DFT results

| formula | symmetry | functional | result | measured |
|---|---|---|---|---|
| MnTiP | P-62m, No. 189 | DFT-r2SCAN | magnetisation μ0M 0.18 T; spin polarization P at the Fermi energy -3 % | - |
| V3CoS8 | P6_3mc, No. 186 | DFT-r2SCAN | magnetisation μ0M 0.11 T; spin polarization P at the Fermi energy 96 % | - |
| VMn2Fe | F-43m | DFT-r2SCAN | magnetisation μ0M 1.53 T; spin polarization P at the Fermi energy -45 % | - |
| C4H20Cl4CoN2O4 | P-1 | r2SCAN+U+rVV10 | magnetisation μ0M 0.10 T | - |
| AlNi15Si4 | P4/mmm, No. 123 | DFT-r2SCAN | magnetisation μ0M 0.096 T; spin polarization P at the Fermi energy -69 % | - |
| gillespite I (FeBaSi4O10) | - | r2SCAN+U | magnetisation μ0M 0.20 T | - |
| NpAg2SrCl8 | P-1, No. 2 | r2SCAN+U | magnetisation μ0M 0.099 T | - |
| Rh3Ni2Fe3 | Immm, No. 71 | DFT-r2SCAN | magnetisation μ0M 1.66 T; spin polarization P at the Fermi energy -39 % | - |
| Ti4ZrTe8 | R-3m, No. 166 | r2SCAN+rVV10 | magnetisation μ0M 0.095 T; spin polarization P at the Fermi energy 37 % | - |
| MnTl2Sb2Se6 | C2/m, No. 12 | r2SCAN+rVV10 | magnetisation μ0M 0.12 T; spin polarization P at the Fermi energy 61 % | - |
| Co3Mn4Cr | P4/mmm, No. 123 | DFT-r2SCAN | magnetisation μ0M 1.59 T; spin polarization P at the Fermi energy 84 % | - |
| Sc5Pd2Au | I4/mcm | DFT-r2SCAN | magnetisation μ0M 0.037 T; spin polarization P at the Fermi energy 6 % | - |
| Ir4RhV5 | P4/mmm, No. 123 | DFT-r2SCAN | magnetisation μ0M 0.23 T; spin polarization P at the Fermi energy 0.0 % | - |
| Ni5AsSe2 | I4/mmm, No. 139 | r2SCAN+rVV10 | magnetisation μ0M 0.087 T; spin polarization P at the Fermi energy -24 % | - |
| In9Zn4La11 | Cmmm, No. 65 | DFT-r2SCAN | magnetisation μ0M 0.031 T; spin polarization P at the Fermi energy -8 % | - |
| CrMn3Se6 | R-3, No. 148 | DFT-r2SCAN | magnetisation μ0M 0.83 T; spin polarization P at the Fermi energy 100 % | - |
| Cr2GaO6 | P4_2/mnm, No. 136 | r2SCAN+U | magnetisation μ0M 0.40 T; spin polarization P at the Fermi energy 100 % | - |
| VAt2Cl | Cmcm, No. 63 | r2SCAN+rVV10 | magnetisation μ0M 0.18 T; spin polarization P at the Fermi energy 100 % | - |
| RuMn3Hf4 | P4/mmm, No. 123 | DFT-r2SCAN | magnetisation μ0M 0.24 T; spin polarization P at the Fermi energy -59 % | - |
| Mn2Fr3Br8 | R-3m, No. 166 | r2SCAN+U+rVV10 | magnetisation μ0M 0.21 T; spin polarization P at the Fermi energy 100 % | - |
| EuPd3S4 | Pm-3n | DFT-r2SCAN | magnetisation μ0M 0.51 T; spin polarization P at the Fermi energy 58 % | EuPd3S4 (Pm-3): saturation moment per atom 0.4625 μB (in a saturating field, magnetisation below 3 K) |
| MoTa2Se2S4 | P3m1, No. 156 | r2SCAN+rVV10 | magnetisation μ0M 0.083 T; spin polarization P at the Fermi energy -47 % | - |
| VIn2Br4 | Pbam, No. 55 | r2SCAN+U+rVV10 | magnetisation μ0M 0.17 T | - |
| NpCrNaO6 | C2/c, No. 15 | DFT-r2SCAN | magnetisation μ0M 0.20 T | - |
| Au2Sr3Ba5 | Ibam, No. 72 | DFT-r2SCAN | magnetisation μ0M 0.001 T; spin polarization P at the Fermi energy 0.0 % | - |
| Pu3InBa4O12 | P-1, No. 2 | r2SCAN+U | magnetisation μ0M 0.11 T | - |
| Pu3UCe2N6 | C2/m, No. 12 | DFT-r2SCAN | magnetisation μ0M 0.052 T; spin polarization P at the Fermi energy 16 % | - |
| AlTiZr2 | Fm-3m, No. 225 | DFT-r2SCAN | magnetisation μ0M 0.36 T; spin polarization P at the Fermi energy -39 % | - |
| Cr3W | Fm-3m, No. 225 | DFT-r2SCAN | magnetisation μ0M 0.014 T; spin polarization P at the Fermi energy 17 % | - |
| RuCuCa2O6 | C2, No. 5 | DFT-r2SCAN | magnetisation μ0M 0.10 T | - |
| Pu3Pa2CeP6 | C2/m, No. 12 | DFT-r2SCAN | magnetisation μ0M 0.65 T; spin polarization P at the Fermi energy -16 % | - |
| ScMg3Cs2F12 | R-3m, No. 166 | DFT-r2SCAN | magnetisation μ0M 0.041 T; spin polarization P at the Fermi energy -100 % | - |